First-principles data

1. LaZnGeI [R-3m], +3.6% biaxial strain in the (0001) plane: DFT-LDA calculated lowest direct band-gap energy E_dir 0.290 eV
2. TiSOCl6 [P-1], -1% biaxial strain in the (001) plane: rev-vdW-DF2 calculated lowest direct band-gap energy E_dir 2.367 eV
3. HgCN2 [P21/c], -1.5% biaxial strain in the (001) plane: r2SCAN+rVV10 calculated lowest direct band-gap energy E_dir 2.399 eV
4. cubic SnTe, +1.5% uniaxial strain along [111], other dimensions held: M06-2X calculated lowest direct band-gap energy E_dir 2.297 eV, 50th-percentile optical transition energy 3.794 eV; vs experiment: unstrained SnTe (Fm-3m): band gap 0.18 eV
5. PbSnSe2 [Amm2]: TPSS calculated lowest direct band-gap energy E_dir 0.620 eV
6. KCN [R3m]: TPSS calculated lowest direct band-gap energy E_dir 5.961 eV
7. Cs2PdHgBr6 [I4/mmm], -2% uniaxial strain along [100]: DD-PBE0 calculated lowest direct band-gap energy E_dir 2.483 eV
8. In2B2N3P [Imm2]: SCAN0 calculated lowest direct band-gap energy E_dir 1.829 eV
9. C2H8ClNOPb [P-1]: r2SCAN+D3(BJ) calculated lowest direct band-gap energy E_dir 2.885 eV
10. Ba3Sc2Cu2O5S2 [I4/mmm]: LAK calculated lowest direct band-gap energy E_dir 2.187 eV; vs experiment: band gap 3.27 eV (powder, diffuse reflectance)
11. Sc4As2Se3 [C2/m], +1.5% uniaxial strain along [010]: AM05 calculated lowest direct band-gap energy E_dir 0.516 eV
12. Au2AlAsSe4 [I-4]: HSE12s calculated lowest direct band-gap energy E_dir 1.404 eV
13. GaB4AsSb4 [Cm]: optB88-vdW calculated lowest direct band-gap energy E_dir 0.332 eV
14. Sr2SnTe3 [P-3m1]: r2SCAN50 calculated lowest direct band-gap energy E_dir 3.693 eV
15. MoW3Te8 [Imm2], +2% biaxial strain in the (010) plane, other dimensions held: PBE0 calculated lowest direct band-gap energy E_dir 1.820 eV
16. C3H6O [P21/c]: DD-r2SCANH calculated lowest direct band-gap energy E_dir 8.086 eV
17. anti-Ruddlesden–Popper Ca4As2O, -0.75% biaxial strain in the (100) plane: DD-r2SCANH calculated lowest direct band-gap energy E_dir 2.429 eV
18. Al7P6Sb [Cm], -0.75% uniaxial strain along [010]: r2SCAN meta-GGA calculated lowest direct band-gap energy E_dir 0.797 eV
19. LiAg2PCl6 [R3], -3% biaxial strain in the (0001) plane, other dimensions held: EV93 calculated lowest direct band-gap energy E_dir 3.139 eV
20. MgIn2SiN4 [I-42m]: TASK calculated lowest direct band-gap energy E_dir 2.496 eV
21. C4H10N2O4 [Pccn]: HSE06+D3(BJ) calculated lowest direct band-gap energy E_dir 7.020 eV
22. ZnAl2O4 spinel, +3% shear strain between [001] and [110]: GW (G0W0 from r2SCAN) calculated lowest direct band-gap energy E_dir 6.747 eV
23. Pb2STe [P4/mmm]: r2SCAN meta-GGA calculated lowest direct band-gap energy E_dir 0.322 eV
24. GeF4 [C2/c]: HSE06+D3 calculated lowest direct band-gap energy E_dir 8.342 eV
25. Al2SSeTe [Cm], on the lattice of Ga2SSeTe: DD-RSH-CAM calculated lowest direct band-gap energy E_dir 2.510 eV
26. HfTiS3Se [Cm], +3.6% shear strain between [001] and [010]: r2SCAN+D3(BJ) calculated lowest direct band-gap energy E_dir 0.521 eV
27. SiO2 [P21/c], -2.25% biaxial strain in the (100) plane, other dimensions held: TASK calculated lowest direct band-gap energy E_dir 8.632 eV; vs experiment: unstrained SiO2 (P42/mnm): optical gap 8.75 eV (single crystal, 290 K, optical absorption threshold)
28. Cs2RbAsF6 [Fm-3m], -1.2% biaxial strain in the (110) plane: HSE06 hybrid DFT calculated lowest direct band-gap energy E_dir 5.869 eV, ΔE vs. the undeformed cell 1.213 meV/atom, mean biaxial stress (tension positive) -0.622 GPa
29. C6H16B2Cl4N2 [P-1], +4.5% biaxial strain in the (001) plane: PBE0 calculated lowest direct band-gap energy E_dir 8.156 eV
30. Y5AgSe8 [I-4]: SCAN0 calculated lowest direct band-gap energy E_dir 3.575 eV
31. Zn2SnSe4 [I-4]: OFR2 calculated lowest direct band-gap energy E_dir 0.988 eV
32. sphalerite-type CdSe, +2.4% biaxial strain in the (110) plane, other dimensions held: HSE06 hybrid DFT calculated lowest direct band-gap energy E_dir 1.307 eV, directional harmonic mean hole mass ⟨1/mh*⟩⁻¹ 0.275 m_e, ΔE vs. the undeformed cell 10.81 meV/atom, mean biaxial stress (tension positive) 2.507 GPa; vs experiment: unstrained CdSe (P63mc): hole mass 0.6 m_e; unstrained CdSe (zincblende, F-43m): band gap 1.7 eV (300 K)